Simulation summary

| Formula | Symmetry | Case | Theory | Result | lab value |
|---|---|---|---|---|---|
| ordered Mo$_{0.5}$W$_{0.5}$O$_3$ | P4mm, #99 | - | PBE | highest zone-centre vibration of the computed cell 985.1 cm⁻¹ | - |
| In(0001) slab | P6$_3$/mmc, #194 | 8.1 Å film | rSCAN | work function 4.05 eV | In (I4/mmm): work function 4.2 eV (clean surface in vacuum) |
| diamond cubic Si(111) slab | Fd-3m, #227 | 12.6 Å film, hydrogen-capped | LDA | ionization energy 4.86 eV | - |
| ordered Ge$_{0.25}$Si$_{0.75}$(100) slab | C2/m, #12 | 19.0 Å film, hydrogen-capped | PBEsol | electron affinity 3.90 eV | - |
| NiAs-type MnSb | P63/mmc | - | PBE | volume 20.3 Å³ per atom | volume 21.26 Å³/atom (diffraction) |
| FeB(001) slab | Cmcm, #63 | 8.9 Å film | PBEsol | theoretical band gap 0.00 eV | bulk FeB (Pnma): band gap 0 eV (a metal, no gap) |
| body-centered cubic Mo(111) slab | - | 10.0 Å film | PBE | surface energy 3.03 J/m² | Mo (Im-3m): mean surface energy 1.96 J/m² (solid at melting point) |
| Ni$_3$PdSi$_4$ | Pm, #6 | - | PBEsol | formation energy -0.58 eV per atom | - |
| LiCuAgTeS$_3$I | P1, #1 | - | PBEsol | formation energy -0.35 eV per atom | - |
| BaTe$_3$(100) slab | P-42$_1$m, #113 | 11.9 Å film | PET-MAD-S 1.6 (machine-learned potential) | surface energy 0.27 J/m² | - |
| Ge$_5$Si | Imm2, #44 | - | LDA | volume 21.7 Å³ per atom | - |
| ordered Sn$_{0.5}$Ge$_{0.5}$O$_2$ | P2$_1$/m, #11 | - | LDA | formation energy -1.79 eV per atom | - |